Calculated properties

tin cadmium selenide SnCd2Se3 in #139, -2.4% equibiaxial strain in (100); PW91; calculated band gap 0.0 eV
ordered Sn0.5Si0.5SSe, freestanding sheet; DFT (PBEsol); E_form -0.4 eV/atom
zirconium platinum silicide ZrPtSi4 in #38; DFT (PBE); N(E) within ~0.2 eV of EF 0.465 states/eV per atom
manganese iron selenide MnFeSe2 in #115; DFT (PBE); magnetization M 0.8 μB per atom
bismuth antimonide BiSb in #123, starting from the Pm structure; WC (remark: doubtful: it includes the strain energy of another functional's geometry); energy relative to the P4/mmm phase 0.01 meV/atom
Y2MoN2O2 in #187; DFT (PBEsol); N(E) within ~0.2 eV of EF 0.290 states/eV per atom; largest atomic spin magnetic moment 0.665 Bohr magnetons
ordered Hf0.5Zr0.5S2, freestanding sheet, +1.5% in-plane biaxial strain; DFT (PBE); ionization energy 6.7 eV
NaH in Fm-3m, +1.2% uniaxial strain along [001]; TPSS; electron effective mass m* 0.48 m_e
wurtzite GaP; GFN1-xTB (tight binding); isotropic shear modulus μ (Hill approximation) 38.70 GPa; Young's modulus E in the Hill approximation 97.82 GPa; elastic stiffness constant C11 125.6 GPa; elastic stiffness constant C12 46.57 GPa; elastic stiffness constant C13 32.81 GPa; elastic stiffness constant C33 146.4 GPa [lab value: GaP (F-43m): shear modulus = 56.5 GPa, Young's modulus = 140 GPa]
rubidium gold selenide Rb5AuSe3 in #189; PET-MAD-S 1.6 (machine-learned potential); elastic stiffness constant C11 25.56 GPa; elastic stiffness constant C12 19.50 GPa; elastic stiffness constant C13 -0.12 GPa; elastic stiffness constant C33 18.88 GPa; elastic stiffness constant C44 0.26 GPa
MnPdPtNi in Pmmm; DFT (PBE) (remark: doubtful); DOS at EF 0.823 states/eV per atom; degree of spin polarisation around EF -10.75 %
KNbS3 in R3m; DFT (PBE); density 3.131 g/cm3; mean nearest-neighbour (NN) spacing 2.513 angstrom; cell length a 6.932 angstrom; unit-cell edge length c 8.725 angstrom; mean first-shell distance at the S site 2.280 angstrom
MgCdTe2 in P-4m2; DFT (PBEsol); mean atomic volume 34 Å3/atom
PbSi3C2Ge2 in #156; rev-vdW-DF2; mean atomic volume 17 Å3/atom
NaNCO in #160; PET-OMat-S (machine-learned potential); mean atomic volume 15 Å3/atom [lab value: volume = 13.93 Å³/atom (diffraction)]
ordered ZnS0.625Se0.375 in #156, +2% biaxial (0001) strain at constant perpendicular cell length; r2SCAN meta-GGA; orientationally averaged effective hole mass (harmonic average) 0.461 m_e; total energy per atom referenced to zero strain 8.184 meV/atom; avg. in-plane stress (+ = tension) 3.179 GPa